DFT results

1. ReVS2Se2 [P3m1], at p = 1.5 GPa: LDA volume 16.9 Å³/atom
2. Ca2HfSnO6 [Amm2]: PBEsol volume 13.4 Å³/atom
3. Ta5NbC6 [C2/m]: r²SCAN volume 11.2 Å³/atom
4. SmMnB3Si [Pbam]: PBE volume 11.7 Å³/atom
5. InGa2P3 [P6_3mc]: SevenNet-l3i5 (machine-learned potential) volume 22.7 Å³/atom
6. CdO [Fm-3m], at p = 16 GPa: PBEsol volume 11.9 Å³/atom [observed: CdO (Fm-3m) at ambient pressure: volume = 12.95 Å³/atom (diffraction)]
7. Zr3Mo3Si2 [R32], -2% (0001) biaxial strain: PET-OMAD-S (machine-learned potential) volume 16.2 Å³/atom
8. TaP [P-6m2], at 2.5 GPa: LDA volume 15.1 Å³/atom